DFT results

TiNbSi₄ (Amm2) by DFT-r2SCAN => lattice constant a 3.580 Å, lattice constant b 3.536 Å, lattice constant c 13.77 Å, density 4.823 g/cm³, mean distance to the nearest neighbour 2.505 Å, mean distance from Nb to its 10 nearest neighbours 2.712 Å
CdSnP₂(11-20) (R3m), film thickness 6.3 Å by PBEsol+D3(BJ) => work function 5.16 eV
TaNb₅N₆ (Pmm2), neutral antisite Ta on the Nb sublattice (Ta_Nb) (site 1 of 3), 24-atom host supercell by optB88-vdW => computed gap between filled and empty levels 0.000 eV
hexagonal diamond (C) by HSEsol => computed band gap 4.23 eV [experiment: C (diamond, Fd-3m): band gap = 5.5 eV]
Nb₂CN(100) (Imm2), film thickness 9.0 Å by PET-OMat-S (machine-learned potential) => surface energy 2.66 J/m²
ordered ZnTe₀.₇₅Se₀.₂₅ (P-43m) by Stillinger-Weber (force field) => volume 26.9 Å³ per atom
hcp Ru (P63/mmc), (10-10) surface, 11.6 Å film by AM05 => density of states within about 0.2 eV of the Fermi level 1.123 states/eV per atom
ordered InTe₀.₂₅S₀.₇₅, two-dimensional structure by HSE06@PBE (remark: doubtful) => electron affinity 3.45 eV
Ge3Hf3N8 (C2) by DFT (LDA) => energy of formation -1.03 eV per atom
rutile TiO₂(100) (P4₂/mnm), film thickness 6.9 Å by DFT-r2SCAN => ionization potential 8.20 eV [experiment: TiO2 (P42/mnm): ionisation energy = 7.36 eV (single crystal, (001) face, photoelectron spectroscopy)]
TaMoS2Te2 (P3m1), As substituting for S (next to 3 Mo), 1 in 8 by PBE+D3(BJ) (remark: doubtful: the cell may not be fully relaxed) => substitution energy 1.50 eV
ordered MoP₀.₅As₁.₅ (Cm), Sn replacing P (Sn_P), on 1 of 6 sublattice sites by DFT-PBE => density of states within about 0.4 eV of the Fermi level 0.361 states/eV per atom
ThFe₂CSi (Cmcm), neutral vacant Th site (Va_Th), 30-site supercell, all Δμ = 0 relative to the elemental phases by SevenNet-l3i5 (machine-learned potential) => defect formation energy 4.28 eV
Fe, slab model of the (0001) surface, thickness of about 10 Å, with substitution of the outermost Fe by Co by optB88-vdW (remark: doubtful) => work function 5.37 eV
ordered Cs₀.₅Rb₀.₅F (R-3m) by PBE+D3 => computed smallest direct gap 5.559 eV
zinc-blende HgTe(110), film thickness 4.6 Å by DFT-HSE06 => electron affinity 3.40 eV [experiment: HgTe (F-43m): electron affinity = 5.5 eV]